Simulation summary

Ag2 S1 Se2 Sn1 (010) [No. 36], slab thickness = 3.6 Å / HSE06 / computed smallest direct gap 1.964 eV
I6 Mg2 Sr1 [No. 12], isolated sheet, 2 ML / HSE06+D3 / computed smallest direct gap 4.514 eV
Cd1 Pb3 Te4 (11-20) [No. 166], slab thickness = 6.7 Å / PBEsol / computed smallest direct gap 0.383 eV
ordered GaP₀.₅Sb₀.₅ (11-20) [No. 156], slab thickness = 8.1 Å / HSE12+SOC / computed smallest direct gap 1.970 eV
Pb3 Se4 Sn1 (100) [No. 139], slab thickness = 6.1 Å / HISS / computed smallest direct gap 1.828 eV
Li2NbO3 [C2/m], (010) surface, 8.8 Å film / PBEsol / computed smallest direct gap 1.365 eV
Cl1 Cu1 Se2 [No. 14], isolated sheet, 3 ML / LDA / computed smallest direct gap 0.742 eV [measured: bulk Cl1 Cu1 Se2 (P21/c): band gap = 1.45 eV]
CaPb2Te3, (010) film, about 10 Å thick, with Ba for the outermost Ca / r2SCAN / computed smallest direct gap 1.396 eV
CdHg2SSe2 [Cmc21], (100) surface, 6.4 Å film / r2SCAN / computed smallest direct gap 1.828 eV
Pb2 Se1 Sn2 Te3 (100) [No. 12], slab thickness = 21.8 Å / HSE06 / computed smallest direct gap 0.726 eV
Br2 Cl4 K2 S1 (101) [No. 87], slab thickness = 22.7 Å / HSEsol / computed smallest direct gap 2.620 eV
Ca3InN3 [Cmcm], (001) surface, 12.5 Å film / HSE06 / computed smallest direct gap 1.097 eV
Cd2 Hg1 Te3 (010) [No. 44], slab thickness = 20.7 Å / optB86b-vdW / computed smallest direct gap 0.524 eV
Ga1 K1 (010) [No. 62], slab thickness = 8.9 Å / HSE06 (remark: doubtful: the gap is so narrow that the bands may be crossed or inverted) / computed smallest direct gap 0.115 eV
WSeTe [Pmmn], sheet, 1 layer / HSE06 / computed smallest direct gap 1.647 eV
Ba1 Bi1 Li1 (11-20) [No. 194], slab thickness = 9.9 Å / HSE06 / computed smallest direct gap 0.916 eV
Bi2 Cs2 Hg1 Rb2 (11-20) [No. 166], slab thickness = 15.9 Å / r²SCAN+D3(BJ)-ATM / computed smallest direct gap 0.604 eV
HgP2 [Pna21], (100) surface, 14.7 Å film / HSE06 / computed smallest direct gap 2.124 eV
Ga2 Mg1 N4 Si1 (100) [No. 121], slab thickness = 9.1 Å / PBEsol+D3(BJ) (remark: doubtful: the gap is so narrow that the bands may be crossed or inverted) / computed smallest direct gap 0.118 eV
Se2 Te1 [No. 166], isolated sheet, 1-layer / r²SCAN+D3(BJ) / computed smallest direct gap 1.236 eV
Bi1 Ga1 Te2 (10-10) [No. 166], slab thickness = 5.1 Å / PBEsol / computed smallest direct gap 0.227 eV
Ba1 H4 Mg1 [No. 63] / HSE06 / computed smallest direct gap 3.596 eV
Ca1 K2 S4 Sn2 (010) [No. 12], slab thickness = 6.0 Å / r2SCAN / computed smallest direct gap 2.241 eV
Cd3 Li1 O4 Rb1 (010) [No. 8], slab thickness = 3.7 Å / HSE06 / computed smallest direct gap 2.610 eV
Cu1 H2 K1 (110) [No. 12], slab thickness = 4.2 Å / GW (G0W0 from PBEsol) / computed smallest direct gap 4.273 eV
Ge2O3 [R-3], sheet, 1 layer / GW (G0W0 from PBEsol) / computed smallest direct gap 6.444 eV
Ag1 Cl7 Cs2 [No. 139] / r²SCAN+D4 / computed smallest direct gap 1.066 eV
Pb5 Sn1 Te6 (010) [No. 12], slab thickness = 13.6 Å / r2SCAN / computed smallest direct gap 0.976 eV
Ba1 K1 Sb1 [No. 216] / LDA / computed smallest direct gap 1.333 eV
B2 Pb1 Se4 (100) [No. 97], slab thickness = 3.7 Å / HISS+SOC / computed smallest direct gap 1.309 eV
ordered HgS₀.₄Te₀.₆ (100) [No. 119], slab thickness = 8.9 Å / HSE06 (remark: doubtful: the cells may differ in a second way, such as a distortion that only some of them made, so their differences needn't come from the stated change) / computed smallest direct gap 1.081 eV
Al3 As1 In1 P3 (010) [No. 8], slab thickness = 7.9 Å / HSE06 / computed smallest direct gap 2.295 eV